Within TASK, Na3Ba2CaSb2Bi (Amm2) is found to have a calculated band gap of 1.92 eV.
Co2FeAl (I4/mmm) was studied in GGA-PBEsol, where its transverse speed of sound in a polycrystal equals 3.828 km/s and its elastic Debye temperature equals 568.3 K.
Zr5Ge2Sb (Fmmm) was studied in HSE06 hybrid DFT, where its density of states within about 0.4 eV of the Fermi level equals 0.678 states/eV per atom.
Within PET-OMAD-S (machine-learned potential), the (10-10) surface of BaZrO3 (R-3c) (6.8 Å film) is found to have a surface energy of 1.28 J/m2.
A (1 1 0)-oriented surface of IrPt4Ni5 (P4/mmm) (7.6-Å-thick slab) was studied in PET-OMat-S (machine-learned potential), where its surface energy equals 2.22 J/m2.
Within r2SCAN-L, BaMnAlIn2 (P4/mmm) is found to have a calculated band gap of 0.00 eV.
A (10-10)-oriented surface of Nb3W2Mo4 (P-3m1) (11.7-Å-thick slab) was studied in HSE06 hybrid DFT (remark: doubtful: it includes the strain energy of another functional's geometry), where its surface energy equals 3.41 J/m2.
Within r2SCAN meta-GGA, Zn_Si in stishovite (silicon(IV) oxide) (P42/mnm) (substituted fraction x = 1/8) is found to have a calculated widest gap near the Fermi level of 6.227 eV and a calculated gap between filled and empty levels of 0.000 eV. Experiment gives undoped SiO2 (P42/mnm) an optical gap of 8.75 eV (single crystal, 290 K, optical absorption threshold).
Within PET-MAD-S 1.6+D3(BJ) (machine-learned potential), a (1 0 0)-oriented surface of CdZn2SSe2 (I-4m2) (6.0-Å-thick slab) is found to have a surface energy of 0.59 J/m2.
Within HISS, a (1 1 0)-oriented surface of Pt5PdZn4 (P4/mmm) (7.9-Å-thick slab) is found to have a work function of 4.97 eV.
Within HSE12s, ZrNb5Ir2 (P-4m2) is found to have a calculated band gap of 0.00 eV.
Within PBEsol+D3(BJ), Cl_N in pyrite-type GeN2 (dopant: Cl, 12.5%) is found to have a calculated widest gap near the Fermi level of 0.963 eV and a calculated gap between filled and empty levels of 0.963 eV.
Within BEEF-vdW, Mo3VS4Te4 (Pm) is found to have a density of states within about 0.4 eV of the Fermi level of 0.372 states/eV per atom.
CmO2 (Fm-3m) was studied in GGA-PBEsol, where its net moment equals 2.00 μB/atom.
Within r2SCAN meta-GGA, the (100) surface of LaSc2Al2 (P4/mbm) (17.0 Å film) is found to have a mean distance to the nearest neighbour of 2.968 Å, a distance between the film's outermost nuclei of 15.62 Å and a shortest distance between two atoms of 2.900 Å.
Si substituting for Cd in zinc-blende CdS (F-43m) (1 in 16) was studied in DFT-LDA (remark: doubtful: it includes the strain energy of another functional's geometry), where its substitution energy equals 2.09 eV.
Within HSE06+D3, an ultrathin sheet of MgPSe3 (R-3) (number of layers: 2) is found to have a calculated smallest direct gap of 3.080 eV and a hole mass (harmonic mean over directions) of 0.535 m_e.
Within r2SCAN+SOC, Pb_Cu in Pt7Cu (Fm-3m) (substituted fraction x = 1/4) is found to have a density of states within about 0.4 eV of the Fermi level of 1.034 states/eV per atom.
Fe substituting for Cu in Nb4Cu3 (Cmmm) (1 in 12) was studied in HSE06 hybrid DFT, where its substitution energy equals 1.41 eV.
A (11-20)-oriented surface of CaHgBr2 (R-3m) (8.3-Å-thick slab) was studied in HSE06 hybrid DFT, where its electron affinity equals 2.21 eV.
N_O (4-fold site) in Ag2In2GeO6 (C2/m) (substituted fraction x = 1/18) was studied in r2SCAN+D3(BJ), where its substitution energy equals 4.37 eV.
Within GGA-PBEsol, Ca2YAgSe4 (P2/m) is found to have a volume of 24.2 Å³/atom.
A (1 1 0)-oriented surface of Fe2Pt3Ni (P4/mmm) (7.6-Å-thick slab) was studied in HSEsol (remark: doubtful: the run may have ended in a false, metastable or unconverged electronic or spin state), where its net moment equals 1.52 μB/atom.
Within r2SCAN+D3(BJ), Bi4Sb2SeTe8 (Cm) is found to have a mean spacing of the layers of 10.44 Å.